DFT results

According to r²SCAN, triclinic Sn₃GeS₆Se₂ (space group P1, No. 1) has an average nearest-neighbor distance around Ge (CN = 4) of 2.261 Å.

According to PBEsol, the (100) surface of InGa2Sb3 (space group I-4m2) (6.6 Å film) has a γ_surf of 0.5 J/m^2.

According to PET-OMat-S (machine-learned potential), the (112̄0) facet of hexagonal Ni₂AsBi (space group P6̄m2, No. 187) (film 5.7 angstroms in thickness) has a γ_surf of 0.8 J/m^2.

According to PBEsol, PbSiC2 (space group P3m1) has a maximum phonon frequency at Γ (simulation cell) of 796.4 cm-1.

At the BLYP level, orthorhombic In₃P₂Sb (space group C222, No. 21) (remark: doubtful: it includes the strain energy of another functional's geometry) shows a formation energy per atom of -0.2 eV atom⁻¹.

According to LDA, a neutral V_Cr center in cubic CrSi (space group P2₁3, No. 198) (supercell of 32 atoms, under chromium-rich conditions) (remark: doubtful: it includes the strain energy of another functional's geometry) has a ΔEf of 1.9 eV.

At the PBEsol level, the (110) facet of orthorhombic Fe₂PtNi (space group Pmmm, No. 47) (film 4.2 angstroms in thickness) shows a density of states within about 0.2 eV of the Fermi energy of 1.107 states/eV per atom, a spin polarization near EF of -62.41 % and a maximum spin magnetic moment on a single atom of 2.982 μB.

According to EAM (force field), rhombohedral AuAg (space group R3̄m, No. 166) has a volume per atom of 17 Å3/atom.

According to rev-vdW-DF2, BSb (space group Fmm2) has a volume per atom of 24 Å3/atom.

At the PBEsol level, the (112̄0) facet of trigonal YAlN₂ (space group P3m1, No. 156) (film 5.2 angstroms in thickness) shows a γ_surf of 1.2 J/m^2.

According to PBE+D3(BJ), a sheet of ZnSiCS (space group R3m) (1 layer) has a formation energy per atom of 0.3 eV atom⁻¹.

At the optB88-vdW level, a neutral V_Mo center in orthorhombic Nb₂MoSi₆ (space group C222, No. 21) (36-atom simulation cell, with respect to the elemental phases) (remark: doubtful: it includes the strain energy of another functional's geometry) shows a ΔEf of 3.0 eV.

At the PBEsol level, the (11-20) surface of Al2PAs (space group R3m) (9.9 Å film) shows a conduction band minimum below the vacuum level of 4.7 eV.

According to PBE, a Bi_Ti center in monoclinic ZrTi₂N₃ (space group C2/m, No. 12) (on 1 of 10 sublattice sites) has a length of lattice vector a of 5.460 Å, a unit-cell edge length b of 9.426 Å, a c-axis lattice parameter of 3.148 Å, an average bond length at the dopant site (6 nearest neighbors) of 2.366 Å and a volume change per atom of 4.633 %.

At the PBEsol level, a neutral V_Nb center (site 1 of 4) in orthorhombic HfTaNb₄N₆ (space group Amm2, No. 38) (simulation box of 24 atoms) shows a density of states within about 0.4 eV of the Fermi energy of 0.283 states/eV per atom.

At the r²SCAN level, the (100) facet of tetragonal BaFe₂PAs (space group I4mm, No. 107) (film 3.8 angstroms in thickness) (remark: doubtful: it includes the strain energy of another functional's geometry) shows a γ_surf of 0.9 J/m^2.

Experiment gives HgS (F-43m) an optical gap of 0.54 eV (film, absorption edge from transmission and reflection). At the r²SCAN level, the (110) facet of β-HgS (space group F4̄3m, No. 216) (film 10.4 angstroms in thickness) shows a computed minimum direct band gap of 0.828 eV.

At the HSE06@PBE level, In2GaP2As (space group Imm2) shows a computed minimum direct band gap of 0.977 eV.

According to PBE, orthorhombic RuCS (space group Pmn2₁, No. 31) has a length of lattice vector a of 2.855 Å, a unit-cell edge length b of 5.442 Å, a c-axis lattice parameter of 4.595 Å, a theoretical density of 6.752 g/cm^3, an average nearest-neighbor distance of 1.868 Å and a min. internuclear distance of 1.778 Å.

According to vdW-DF-cx, the (010) facet of monoclinic Al₃InN₄ (space group Cm, No. 8) (film 8.0 angstroms in thickness) (remark: doubtful: it includes the strain energy of another functional's geometry) has a γ_surf of 2.2 J/m^2.

At the optB88-vdW level, tetragonal CeIr₂Si₂ (space group P4/nmm, No. 129) shows a density of states within about 0.4 eV of the Fermi energy of 1.072 states/eV per atom, a spin polarization near EF of 22.85 % and a maximum spin magnetic moment on a single atom of 0.379 μB.

According to SevenNet-l3i5 (machine-learned potential), the (001) surface of orthorhombic NiGe (space group Pnma) (5.8 Å film) has a γ_surf of 1.0 J/m^2.

At the GW (G₀W₀@PBE) level, monoclinic ScTaO₄ (space group Pc, No. 7) shows a computed energy band gap of 4.4 eV.

According to PBEsol, trigonal Zn₄S₃Te (space group P3m1, No. 156) has a formation energy per atom of -0.7 eV atom⁻¹.

At the PBEsol level, a Pd_Pt center in orthorhombic CoPtSi₂ (space group Pmn2₁, No. 31) (on 1 of 8 sublattice sites) shows a substitution energy E_sub of 0.4 eV.

At the PBEsol level, a neutral V_Cd center (next to 1 S and 3 Se) in trigonal Cd₂SSe (space group P3m1, No. 156) (simulation box of 32 atoms) shows an average outward movement of the atoms coordinating the defect site of -0.196 Å and a max. displacement of host atoms of 0.204 Å.

Experimentally, AlSb (phase not stated) has an ionisation energy of 5.22 eV (photothreshold). At the HSE06@PBE level, the (101̄0) facet of wurtzite AlSb (film 15.2 angstroms in thickness) shows a valence band maximum below the vacuum level of 5.1 eV.

At the r²SCAN level, monoclinic Cd₆SeS₅ (space group Cm, No. 8) shows a formation energy per atom of -0.8 eV atom⁻¹.

At the PBEsol+U level, cubic Cu₄I₃Br (space group P4̄3m, No. 215) shows a reciprocal of the direction-averaged inverse hole effective mass of 0.417 m0.

According to r2SCAN+D3(BJ)-ATM, cubic Hg₄Te₃Se (space group P4̄3m, No. 215) has a maximum phonon frequency at Γ (simulation cell) of 149.7 cm-1 and a ΔE_mix vs. F4̄3m HgTe and F4̄3m HgSe of 8.569 meV atom⁻¹.

According to PBEsol, the (001) facet of orthorhombic Hf₂NbN₃ (space group Immm, No. 71) (film 19.0 angstroms in thickness) has a density of states within about 0.2 eV of the Fermi energy of 0.402 states/eV per atom.

At the PBEsol level, the (100) facet of D023 ZrAl₃ (film 6.0 angstroms in thickness) shows a γ_surf of 1.9 J/m^2.